With RPBE, we obtain for CoMnO2 (R-3m) a net spin moment of 0.50 Bohr magnetons per atom.

Calculations on cubic BaZrO$_{3}$ (Pm$\bar{3}$m) (+1.5% biaxial strain in the (001) plane) with PBEsol yield a lowest zone-center optical phonon frequency (negative if imaginary) of 71.61 cm⁻¹ and an average high-frequency dielectric constant of 4.939. Experiment gives unstrained BaZrO3 (Pm-3m) an electronic permittivity of 4.

Calculations on alpha-LiH$_{2}$N (I$\bar{4}$) with PBEsol yield an electron effective mass m* of 0.55 m_e.

With PBEsol, we obtain for SrCuO$_{2}$ (Cmcm) a DOS within ~0.2 eV of E$_{F}$ of 0.177 states/eV per atom.

Calculations on MnS (Fm$\bar{3}$m) (at 2 GPa) with MACE-MPA-0 (machine-learned potential) yield an atomic volume of 16.2 Å^3/atom. In experiments on MnS (F-43m) at ambient pressure, the volume is 21.95 Å³/atom (diffraction).

With Tersoff (force field), we obtain for GeSi$_{2}$ (P$\bar{3}$m1) (+3.6% biaxial strain in the (0001) plane, other dimensions held) (remark: without LO-TO splitting) an ω$_{max}$(Γ) of 486 cm⁻¹.

With PBE0@PBE, we obtain for GaAl$_{2}$PAs$_{2}$ (P3m1) (-1% biaxial strain in the (0001) plane) a theoretical lowest direct bandgap of 3.037 eV.

Calculations on a freestanding sheet of InNbN$_{2}$Br$_{2}$ with MACE-MPA-0 (machine-learned potential) yield a formation energy of -0.64 eV/atom.

Calculations on YTe (P$\bar{6}$m2) (+1.5% biaxial strain in the (0001) plane) with SCAN yield an atomic volume of 30.1 Å^3/atom. As measured, unstrained YTe (Fm-3m) has a volume of 28.30 Å³/atom (diffraction).

Calculations on ferroelectric LiTaO$_{3}$ (R3c) (-0.75% uniaxial strain along [11-20]) with r2SCAN yield an electron effective mass m* of 1.10 m_e.

Calculations on SnCuPF (P4/mmm) with PBE yield an atomic volume of 17.9 Å^3/atom.

With MACE-MPA-0 (machine-learned potential), we obtain for SnSiGe2 (P63mc) (-1.6% biaxial strain in the (0001) plane) an energy difference ΔE with respect to the unstrained lattice of 5.225 meV/atom and a mean in-plane stress (negative in compression) of -2.093 GPa.

Calculations on Bi2AlFeO6 (Cm) (on the lattice of Bi2RuFeO6) with PBE yield a largest on-site spin moment of 3.899 Bohr magnetons.

Calculations on MgFeO2 (R-3m) (-0.8% biaxial strain in the (0001) plane) with PET-OMat-S (machine-learned potential) yield an atomic volume of 10.0 Å^3/atom.

Calculations on Pb$_{2}$SnTiO$_{6}$ (Pmm2) with LAK yield an electron effective mass m* of 0.72 m_e.

With MACE-MPA-0 (machine-learned potential), we obtain for NbZr$_{2}$Ta$_{5}$Si$_{4}$ (Cmm2) a shear modulus (VRH average) of 101.3 GPa, a Hill-averaged Young's modulus of 259.8 GPa, a Poisson's ratio from the Hill-averaged bulk and shear moduli of 0.282, an aggregate compressional wave velocity V$_{P}$ of 5.616 km s⁻¹, a transverse acoustic velocity v$_{T}$ in polycrystalline form of 3.093 km s⁻¹ and a θ$_{D}$^el of 400.0 K.

Calculations on InGaP$_{2}$ (P3m1) (+2.4% biaxial strain in the (0001) plane) with PET-MAD-S 1.6 (machine-learned potential) yield an atomic volume of 23.8 Å^3/atom.

Calculations on Cs2Ni3P2I2 (Fmm2) (-0.5% biaxial strain in the (100) plane) with PET-OMAD-S (machine-learned potential) yield an atomic volume of 28.2 Å^3/atom.

Calculations on rhombohedral Sb$_{2}$Se$_{3}$ with LDA yield an atomic volume of 25.3 Å^3/atom. In experiments on Sb2Se3 (Pnma), the volume is 26.92 Å³/atom (diffraction).

With rVV10, we obtain for VMoSTe3 (P3m1) (on the lattice of WMoSTe3) a ⟨d$_{NN}$⟩ of 2.648 Å and an average of the 6 shortest interatomic distances from the V site of 2.713 Å.

With PBEsol, we obtain for Sr (Im-3m) a c$_{44}$ of 15.10 GPa and a Poisson's ratio from the Hill-averaged bulk and shear moduli of 0.267. Experimentally, Sr (α (A1), Fm-3m) has a Poisson's ratio of 0.28 (298 K).

With LDA, we obtain for FeMnCdPb (P4mm) (at 3 GPa) a DOS within ~0.2 eV of E$_{F}$ of 0.856 states/eV per atom, a Fermi velocity averaged over the Fermi surface of 2.658 10⁵ m/s, a spin polarization near the Fermi level of -65.26 % and a largest on-site spin moment of 3.775 Bohr magnetons.

With PBEsol, we obtain for a freestanding sheet of TiS$_{2}$ (on the lattice of SnS2) an ionization energy of 6.34 eV.

With PBEsol, we obtain for Hf$_{2}$Zr$_{2}$SnO$_{10}$ (R$\bar{3}$m) a formation energy of -3.09 eV/atom.

With SevenNet-l3i5 (machine-learned potential), we obtain for TaV$_{2}$C$_{3}$ (P$\bar{6}$m2) a bulk modulus B$_{0}$ of 223 GPa.

Calculations on Cd$_{3}$SSe$_{2}$ (Immm) with r2SCAN (remark: doubtful: the gap is so narrow that the bands may be crossed or inverted) yield a theoretical lowest direct bandgap of 0.060 eV.

Calculations on alpha-Ge$_{3}$N$_{4}$ (-1% uniaxial strain along [0001]) with PBE (remark: doubtful) yield a hole effective mass m$_{h}$* harmonically averaged over directions of 1.364 m_e.

Calculations on Ge$_{3}$Si (C2/m) (-2% biaxial strain in the (001) plane) with PBEsol yield an a of 14.46 Å, a cell length b of 3.880 Å, a unit-cell parameter c of 6.882 Å, a crystal density of 4.736 g/cm^3, a ⟨d$_{NN}$⟩ of 2.397 Å and a min. Si–1NN distance of 2.357 Å.

Calculations on Na$_{6}$CdI$_{8}$ (Fm$\bar{3}$m) with PBE+D3 yield a bulk modulus B$_{0}$ of 16 GPa.

With PBEsol, we obtain for beta-Si3N4 (P63/m) (+2.4% uniaxial strain along [1-100], other dimensions held) a ⟨d$_{NN}$⟩ of 1.749 Å, a min. Si–1NN distance of 1.748 Å and a d$_{max}$ from Si to its first coordination shell of 1.763 Å.

Calculations on wurtzite ZnSe (P63mc) with WC yield a hole effective mass m$_{h}$* harmonically averaged over directions of 0.232 m_e. As measured, ZnSe (phase not stated) has a hole mass of 0.6 m_e (300 K, zincblende and wurtzite not distinguished).

With PBE, we obtain for GeSi2N4 (P21/m) (+0.5% uniaxial strain along [001]) a d$_{max}$ from N to its first coordination shell of 1.865 Å and an avg. transverse strain ε$_{T}$ of -0.140 %.